PBEsol run on InSbF6 (#12) (remark: doubtful) finished: harmonic mean of the directional hole effective masses = 1.204 m_0
PBEsol run on Hf3Zr3GeSi2 (#189), ε_biax = +1.5% in the (11-20) plane finished: calculated VBM–CBM gap = 0.0 eV
PET-OMAD-S (machine-learned potential) run on Ga2NP (#31) finished: E_f = -0.3 eV/atom
r2SCAN run on SrAuGe2 (#63) finished: cell volume per atom = 23 A^3/atom
PET-OMAD-S (machine-learned potential) run on chalcopyrite zinc germanium phosphide (#122), under uniaxial strain of +3% in the [110] direction finished: strain energy per atom = 6.576 meV atom⁻¹, tension-positive uniaxial stress = 3.472 GPa
r2SCAN run on alpha-quartz GeO2 (P3121), +1.5% uniaxial strain along [1-100] (remark: doubtful: two programs disagree under PBEsol) finished: harmonic mean of the directional hole effective masses = 5.573 m_0
GLLB-SC run on barium zirconate (#140) finished: calculated VBM–CBM gap = 6.2 eV; vs expt.: BaZrO3 (Pm-3m): band gap 4.93 eV (powder, diffuse reflectance)
r²SCAN+D3(BJ)-ATM+SOC run on Si3C2Sn (P3m1) finished: E_f = 0.4 eV/atom
GFN1-xTB (tight binding) run on ordered In0.4Ga0.6P (#44), ε_biax = +1.6% in the (100) plane finished: cell volume per atom = 24 A^3/atom
PBEsol run on BaNiGa2 (#63), shear strain of +1.12% between the [001] and [010] directions finished: density of electronic states g(E) within roughly 0.2 eV on either side of the Fermi level = 0.598 states/eV per atom, strain energy per atom = 0.193 meV atom⁻¹, tangential stress = 0.265 GPa
r2SCAN run on TaV2Nb2Si10 (#139), 7.5 GPa finished: cell volume per atom = 13 A^3/atom
LDA run on Hf2Sn (#139), ε_biax = -1.5% in the (001) plane (remark: doubtful: the average over energy may be far from the value at the Fermi level itself, and can even change the other way) finished: density of electronic states g(E) within roughly 0.2 eV on either side of the Fermi level = 0.518 states/eV per atom